Boltzmann equation in r2SCAN gives pyroxene-type GaBiO3 a fraction of the phonon thermal conductivity carried by interband tunneling at room temperature (r2SCAN BTE) of 15.33 %, a κ_ph anisotropy ratio (max/min, 300 K, r2SCAN-BTE) of 2.12, a lowest principal lattice thermal conductivity at room temperature from the phonon Boltzmann equation with r2SCAN force constants of 1.89 W/m-K, a r2SCAN BTE mode-averaged phonon linewidth normalized by frequency at room temperature of 2.80 % and an isotropic average of the lattice thermal conductivity at room temperature at the r2SCAN level of 3.02 W/m-K.
hybrid DFT (HSE06) predicts that Zn2SrO3 (space group Cmc21, no. 36) has a calculated E_g of 3.30 eV.
DFT (r2SCAN) predicts that a ZnCaOSe(11-20) slab (space group P63mc, no. 186) has an E_surf of 0.68 J m-2.
hybrid DFT (HSE06) predicts that AgCdAlTe3 (space group I-42d) has a calculated E_g of 1.73 eV.
r2SCAN+rVV10 gives a Cs2Te3(1 1 1) slab (space group Cmc21, no. 36) an E_surf of 0.24 J m-2.
r2SCAN+rVV10 predicts that the (113) surface of CuGa3P2Se2 (space group Fmm2) has an E_surf of 0.89 J m-2.
DFT (r2SCAN) gives Ag2HgSnTeSe3 (space group P1) (carriers: holes, per-atom: 0.1) a r2SCAN superconducting transition temperature at a doping of 0.1 holes per atom of 0.2 K, a superconducting critical temperature T_c at a hole doping of 0.1 per atom (anisotropic theory, r2SCAN) of 0.2 K, a r2SCAN electron-phonon coupling constant λ at a doping of 0.1 holes per atom of 0.39 and a logarithmic average phonon frequency ω_log at 0.1 holes per atom in r2SCAN of 6.0 meV.
r2SCAN+rVV10 gives ZnCdS2 (space group P-4m2, no. 115) a rigidity modulus of 23 GPa and a Young's modulus of 63 GPa.
r2SCAN+rVV10 gives BiNaTe2 (space group R-3m, no. 166) a total (electronic + ionic) dielectric constant of 42.0.
r2SCAN with the coupling to phonons predicts that AuAs2 (space group Pa-3, no. 205) has an electronic heat capacity coefficient γ_el (r2SCAN functional) of 4.02 mJ/(mol K²).
DFT (r2SCAN) predicts that AgIrNd2 (space group P21/m, no. 11) has a formation energy of -0.56 eV atom⁻¹.
DFT (r2SCAN) gives SnHfY (space group I4/mmm, no. 139) a calculated density of 8.25 g cm⁻³, an energy above the convex hull of competing phases of 47 meV/atom, an E_coh per atom of 5.18 eV atom⁻¹ and an electronic density of states at the Fermi level N(E_F) of 0.58 per eV per atom.
DFT (r2SCAN) gives TiV2C2 (space group Immm) a rigidity modulus of 149 GPa and a Young's modulus of 363 GPa.
hybrid DFT (HSE06) predicts that orthorhombic perovskite RhTmO3 (remark: 4f levels left out) has a calculated smallest direct gap of 2.81 eV and a calculated band gap with SOC of 2.79 eV.
DFT (r2SCAN) predicts that Bi2SrO6 (space group P-31m, no. 162) has a calculated Kane energy parameter of the lowest vertical band-to-band transition of 0.32 eV.
DFT (r2SCAN) gives MgTeO4 (space group P21/c, no. 14) a Debye sound velocity of 4.61 km s⁻¹, a maximum speed of sound in any direction of 8.33 km s⁻¹, a minimum sound velocity over all directions of 2.91 km s⁻¹, an acoustic impedance Z (polycrystal) of 38.5 MRayl and a minimum lattice thermal conductivity at room temperature (Cahill model) of 1.37 W/m-K.
Measurements on Zn3Ta2O8 (C2/c) find a band gap of 4.5 eV (powder, UV-Vis diffuse reflectance). G0W0 with the Bethe-Salpeter equation (from r2SCAN) predicts that Zn3Ta2O8 (space group C2/c) has a calculated optical energy gap from BSE on top of G0W0 of 5.24 eV, a G0W0-BSE energy of the first direct exciton of 5.29 eV and a calculated E_b of the optical-gap exciton of 0.56 eV.
DFT (r2SCAN) predicts that Tl2Ho6C (space group Fm-3m, no. 225) has a formation energy of -0.47 eV atom⁻¹.
rev-vdW-DF2 predicts that CdI2-type GeI2 has a calculated density of 5.06 g cm⁻³ and an energy above the convex hull of competing phases of -135 meV/atom.
DFT (r2SCAN) predicts that CuCd2GaTe4 (space group I-42m) has a r2SCAN phonon thermal conductivity in the a direction at room temperature from Boltzmann transport theory of 4.51 W/m-K, a κ_L along b at room temperature (r2SCAN, phonon BTE) of 4.51 W/m-K, a lattice thermal conductivity along [001] at room temperature obtained by solving the BTE with r2SCAN force constants of 4.11 W/m-K, a cutoff MFP giving half of the total lattice thermal conductivity at room temperature by the BTE with the r2SCAN meta-GGA of 100.2 nm, a lattice contribution to the thermal conductivity at room temperature (directional average, single isotope per element, r2SCAN + BTE) of 4.43 W/m-K and a four-phonon contribution to the total scattering rate of heat-carrying phonons at room temperature (BTE, r2SCAN) of 17.0 %.
DFT (r2SCAN) predicts that brizziite (NaSbO3) has a largest principal value of the r2SCAN BTE lattice thermal conductivity tensor at room temperature of 12.01 W/m-K.
r2SCAN+rVV10 predicts that Y2SrSi3O10 (space group P-1, no. 2) has a bulk modulus B of 88 GPa.
r2SCANh gives BeZn3S4 (space group I-42m, no. 121) a total (electronic + ionic) dielectric constant of 8.1.
DFT (r2SCAN) predicts that Fe17Tc12 (space group I-43m, no. 217) has a maximum local magnetic moment of 3.40 μ_B, a saturation magnetisation μ_0M_s of 1.03 T, an absolute spin polarisation at the Fermi level of 29 % and a ferromagnetic stabilization energy relative to the lowest competing magnetic order of -16 meV per magnetic atom.
DFT (r2SCAN) gives a Ba2AsCl(1 0 0) slab (space group I41/amd, no. 141) an E_surf of 0.34 J m-2.
DFT (r2SCAN) predicts that V3K2O8 fresnoite has a largest e_33 over all crystal orientations of 0.59 C m⁻², a d_h of 11.4 pC/N and a minimum principal piezoelectric strain coefficient for a field along the polar axis of -0.82 pC/N.
r2SCAN, Reuss's bound at 300 K predicts that VMn2O5 (space group C2/c, no. 15) has a bulk modulus in the Reuss approximation at room temperature from the r2SCAN meta-GGA of 111.0 GPa.
DFT (r2SCAN) predicts that Fe6ErGe6 (space group P6/mmm, no. 191) has a rigidity modulus of 84 GPa and a Young's modulus of 207 GPa.
r2SCAN+U gives V3MgO7 (space group Pnma, no. 62) a thermal-conductivity-weighted median phonon mean free path Λ_50 at room temperature (Boltzmann transport, r2SCAN with Hubbard U) of 6.0 nm and a Γ_4ph/Γ_total of heat-carrying phonons at room temperature (r2SCAN+U, BTE) of 21.1 %.
DFT (r2SCAN) gives a Ti3CdN2(10-10) slab (space group P63/mmc, no. 194) a work function φ of 3.71 eV.
r2SCAN's bands fitted to HSE06's (with spin-orbit coupling) gives ZnMg2As2 (space group P3m1, no. 156) (temperature: 900, bands: hse06, carriers: holes, doping: 19) a HSE06 band gap of the underlying bands, including spin–orbit coupling of 1.07 eV.
DFT (r2SCAN) gives Pd4Sr3As4 (space group Immm, no. 71) a calculated density of 6.86 g cm⁻³, an energy above the convex hull of competing phases of 19 meV/atom, an E_coh per atom of 3.99 eV atom⁻¹ and an electronic density of states at the Fermi level N(E_F) of 0.49 per eV per atom.